DFT results

According to hybrid DFT (HSE06), GaAlZn4O7 (P63/mmc, hexagonal) has a calculated lowest direct bandgap of 3.035 eV.

According to hybrid DFT (HSE06), Ge3Sn3Si2 (Cm, monoclinic) has a calculated lowest direct bandgap of 0.876 eV.

At the DSH level, Al4ZnP4S (R3m, rhombohedral) shows a calculated lowest direct bandgap of 3.476 eV.

In the lab, N2 (Pa-3) shows an optical gap of 8.5 eV (film, 6 K, VUV absorption). At the DD-RSH-CAM level, elemental nitrogen (C2/m, monoclinic) (external pressure of 1 GPa) shows a calculated lowest direct bandgap of 14.78 eV.